Ru₂BaSb₂S (#123) by WC → density of states within about 0.2 eV of the Fermi level 0.894 states/eV per atom, spin polarisation near the Fermi level -4.59 %, largest spin moment on one atom 0.513 μB
Mo₃CrO₁₂ (#6), +1% uniaxial strain along [010] by rVV10 → volume 12.7 Å³/atom
Ag5FBr4 (I4/mmm), at 6 GPa by PBEsol → volume 20.6 Å³/atom
Pb2SnSe3 (P-3m1) by LDA → energy of formation -0.51 eV/atom
HfNbS₄ (#10), at 1 GPa by PBE+D3(BJ) → density of states within about 0.2 eV of the Fermi level 0.369 states/eV per atom
NiMo (P4/mmm) by SevenNet-0 (machine-learned potential) → energy of formation -0.06 eV/atom
PbAs2S4 (Pnma), at 3 GPa by mBJ → mean electron mass 0.34 m_e
CuAu-ordered Ga₂PAs (#115) by LDA → elastic Debye temperature 383.1 K
Cu₂NiCo (#44), +1.5% uniaxial strain along [001] by PBE → density of states within about 0.2 eV of the Fermi level 1.004 states/eV per atom, mean Fermi velocity 2.583 10⁵ m/s, spin polarisation near the Fermi level -64.62 %, largest spin moment on one atom 1.584 μB
InAuO (Cmme) by PBE → volume 21.6 Å³/atom
HfSc₂SrO₆ (#44), -0.75% biaxial strain in the (001) plane by PBEsol → longest distance from Hf to its first shell of neighbours 2.079 Å, strain normal to the (001) plane 0.548 %
GaAlN2 (P3m1) by PBEsol (remark: without LO-TO splitting) → top optical phonon 699 cm-1
AlCu₂Co (#10) by LDA (remark: doubtful: it includes the strain energy of another functional's geometry) → energy of formation -0.15 eV/atom
SnSeS, sheet by r2SCAN (remark: doubtful) → ionization energy 6.72 eV
Al₅Pt₃Co₂ (#65) by PBEsol → net moment 0.13 μB/atom
Al₂Ti₅C₃ (#166), -3% biaxial strain in the (0001) plane, other dimensions held by PBE → density of states within about 0.2 eV of the Fermi level 0.353 states/eV per atom, energy relative to the unstrained cell 32.03 meV/atom, mean in-plane stress, positive in tension -13.62 GPa
Sr2CaCr2O7 (Cmcm) by PBE+U → net moment 0.00 μB/atom
In2Mn2O7 (Fd-3m), spins alternating (001) planes by PBEsol → net moment 0.00 μB/atom
PbCdLi₂ (#225) by revPBE → volume 21.2 Å³/atom; vs measured: volume 18.71 Å³/atom (diffraction)
WNbCN (#156) by SevenNet-l3i5 (machine-learned potential) → volume 10.9 Å³/atom
rutile SnO₂ (#136), +3% biaxial strain in the (001) plane by rigid-ion Morse (force field) (remark: without LO-TO splitting) → top optical phonon 791 cm-1; vs measured: unstrained SnO2 (rutile, P42/mnm): highest zone-centre phonon 779.5 cm⁻¹ (powder, 80 K, Raman spectroscopy)
Sn₂InCu₃Ag₂ (#6) by r2SCAN → volume 18.0 Å³/atom
Ge₂BiSb₃Te₈ (#8), -2.4% uniaxial strain along [100] by PBEsol → energy relative to the unstrained cell 2.857 meV/atom, uniaxial stress, positive in tension -1.208 GPa
Li₂K₂AsBr (#160), at 1 GPa by PBEsol → lattice constant a 4.983 Å, lattice constant c 25.61 Å, density 2.233 g/cm³, mean distance to the nearest neighbour 2.835 Å, shortest distance from Br to its first shell of neighbours 3.105 Å, longest distance from Br to its first shell of neighbours 3.257 Å